Calculations on Cd₄PbS₅ (#160) with TASK (remark: doubtful) yield an effective mass of electrons of 0.38 m_e.
With r2SCAN, we obtain for LaPdNiZn (#160) an electronic density of states near the Fermi level (within about 0.2 eV) of 0.466 states/eV per atom and a mean Fermi velocity ⟨vF⟩ of 4.593 10⁵ m/s.
Calculations on BiP₃O₄F₄ (#1) with r²SCAN+D3(BJ) yield a formation energy per atom of -2.0 eV per atom.
Calculations on MgHg₂Zn₂S₅ (#44) with PBEsol (remark: doubtful) yield a mean electronic dielectric constant ε∞ of 7.284 and a long-wavelength refractive index n∞ averaged over polarisation directions of 2.699.
With r2SCAN, we obtain for Zr₃Si₃N₈ (#166) a V/N of 11 Å3/atom.
Calculations on Hf₂MoPt (#225) with SCAN yield a V/N of 17 Å3/atom.
Calculations on CaMgTe₂ (#166) ((0001) plane strained biaxially by -3.6%, remaining dimensions unchanged) with HSE06+BSE yield an index of refraction at 589 nm (excitons included) of 3.087.
With HSE06, we obtain for wurtzite AlSb (P63mc) a calculated direct band gap of 1.612 eV. Experiment gives AlSb (F-43m) a smallest direct gap of 2.22 eV.
Calculations on BaSrHf₃Se₈ (#8) with MACE-MPA-0 (machine-learned potential) yield a formation energy per atom of -1.5 eV per atom.
With r2SCAN, we obtain for TiSiC₂ (#8) a calculated band gap of 1.3 eV.
Calculations on Sr3Ag2Zn2P4 (P-3m1) with r2SCAN yield a calculated band gap of 0.0 eV.
With TPSS, we obtain for Ba₂Bi₂O₂Te₂S (#12) (remark: doubtful: it includes the strain energy of another functional's geometry) a mixing enthalpy with respect to C2/m Ba₂Bi₂O₂S₃ and C2/m Ba₂Bi₂O₂Te₃ of -16.03 meV/atom.
Calculations on Mg₂Zn₃S₄Se (#160) with PBEsol yield a wavenumber of the lowest-lying optical phonon at the Brillouin zone centre (negative if imaginary) of 33.45 cm^-1.
With r²SCAN+rVV10, we obtain for WSSe (#12) a density ρ of 8.452 g cm⁻³, an average nearest-neighbor distance of 2.461 Å, a length of lattice vector a of 12.85 Å, a lattice parameter b of 3.239 Å, a unit-cell edge length c of 5.615 Å and a ∠(a, c) of the conventional cell of 97.49 degrees.
With PET-MAD-S 1.6 (machine-learned potential), we obtain for yttrium(III) selenide (#167) a V/N of 29 Å3/atom.
With r2SCAN, we obtain for Zr₄CN₃ (#166) (under 6 GPa pressure) a change in cell volume of -2.241 %.